Calculated properties

We ran rVV10 on TiSiC2 (space group No. 115) and found that its effective mass of electrons is 0.52 m_e.
When Li5NCl2 (space group No. 166) is calculated with PBEsol+D3(BJ), the calculated electronic band gap is 1.90 eV.
We ran DFT-PBE on Hf3BaO6 (space group No. 155) (remark: doubtful: it includes the strain energy of another functional's geometry) and found that its formation energy is -2.94 eV atom⁻¹.
When In2Al2PBi3 (space group Pmm2) (-1.2% biaxial strain in the (010) plane) is calculated with DFT-PBEsol, the strain energy E_s is 2.471 meV atom⁻¹ and the mean in-plane stress (negative in compression) is -1.028 GPa.
We ran DFT (r2SCAN) on NbTaAsP (space group No. 44) (-1.2% biaxial strain in the (010) plane) and found that its longest Ta bond length in the first coordination shell is 2.596 Å and its ε_zz (z normal to the (010) plane) is 1.111 %.
We ran DFT-PBEsol on Mo2Ta3Zr3Si4 (space group No. 38) and found that its density of states within about 0.4 eV of the Fermi energy is 0.643 states/eV per atom.
We ran PBE+U on VTi2HfO8 (space group No. 8) (+3% biaxial strain in the (001) plane, other dimensions held) and found that its largest single-site spin moment (m_max) is 1.079 μ_B.
We ran DFT-PBE on RuCo2Ag (space group P3m1) and found that its magnetic moment is 0.77 Bohr magnetons per atom.
When TaMg14Na (space group No. 187) is calculated with SCAN, the formation energy is 0.14 eV atom⁻¹.
When ordered In0.625Al0.375N (space group No. 12) (-0.5% biaxial strain in the (010) plane) is calculated with DFT (r2SCAN), the hole conductivity effective mass (directional harmonic mean) is 0.694 m_e, the strain energy E_s is 0.904 meV atom⁻¹ and the mean in-plane stress (negative in compression) is -2.336 GPa.
We ran DFT-PBEsol on gadolinium monosulfide (space group No. 225) and found that its lattice constant a is 5.521 Å, its density ρ is 7.472 g/cm^3, its average nearest-neighbor distance ⟨d_NN⟩ is 2.761 Å, its smallest first-neighbour distance of gadolinium is 2.761 Å and its longest Gd bond length in the first coordination shell is 2.761 Å. In experiments on GdS (Fm-3m), a = 5.56 Å and the density is 7.26 g/cm³ (cubic).
When GaInPAs (space group No. 160) (-2.4% biaxial strain in the (0001) plane) is calculated with GFN1-xTB (tight binding) (remark: without LO-TO splitting), the highest-frequency Γ mode without LO–TO splitting is 332 cm-1.
When In2CrHf5 (space group No. 140) is calculated with DFT-PBE, the lattice constant a is 11.20 Å and the c-axis lattice parameter is 5.450 Å.
We ran DFT-PBE on LaYO3 (space group P3m1) (+1.5% uniaxial strain along [0001], other dimensions held) and found that its calculated E_g^dir is 4.438 eV.
When W2ZnCdO8 (space group No. 3) (+3% uniaxial strain along [010]) is calculated with DFT-PBEsol, the lattice constant a is 4.795 Å, the b is 6.018 Å, the c-axis lattice parameter is 4.965 Å, the density ρ is 7.806 g/cm^3, the average nearest-neighbor distance ⟨d_NN⟩ is 1.893 Å and the smallest first-neighbour distance of cadmium is 2.194 Å.
When Ga2InSc3N6 (space group No. 156) is calculated with DFT (r2SCAN), the lattice constant a is 3.153 Å, the c-axis lattice parameter is 15.21 Å, the density ρ is 6.001 g/cm^3, the average nearest-neighbor distance ⟨d_NN⟩ is 2.201 Å, the smallest first-neighbour distance of scandium is 2.221 Å and the longest Sc bond length in the first coordination shell is 2.243 Å.
We ran PET-OMAD-S (machine-learned potential) on In4AlSb2As3 (space group R3m) and found that its formation energy is -0.15 eV atom⁻¹.
When Ge2Sc2Te5 (space group No. 8) is calculated with PET-OMat-S (machine-learned potential), the minimum optical phonon frequency ω_min at the Γ point (imaginary modes negative) is -37.84 cm-1.
When GaAlO3 (space group Cm) (-0.75% biaxial strain in the (100) plane) is calculated with DFT-PBE, the hole conductivity effective mass (directional harmonic mean) is 3.247 m_e.
When Re (space group P63/mmc) (+3% uniaxial strain along [0001]) is calculated with DFT-PBEsol (remark: without LO-TO splitting), the highest-frequency Γ mode without LO–TO splitting is 157 cm-1.
We ran DFT-PBE on wolframite-type magnesium tungsten oxide (space group No. 13) and found that its average distance from the Mg site to its 6 nearest neighbors is 2.118 Å.
We ran DFT-PBEsol on Hg2CdSeTe2 (space group Imm2) and found that its cell volume per atom is 32.4 Å^3/atom.
We ran PET-OMAD-S (machine-learned potential) on ordered Ga0.5Al0.5N (space group No. 156) (P3m1 order with 50% unlike pairs) and found that its cell volume per atom is 10.9 Å^3/atom.
When Cu2Al3 (space group Immm) is calculated with EAM (force field), the cell volume per atom is 13.3 Å^3/atom.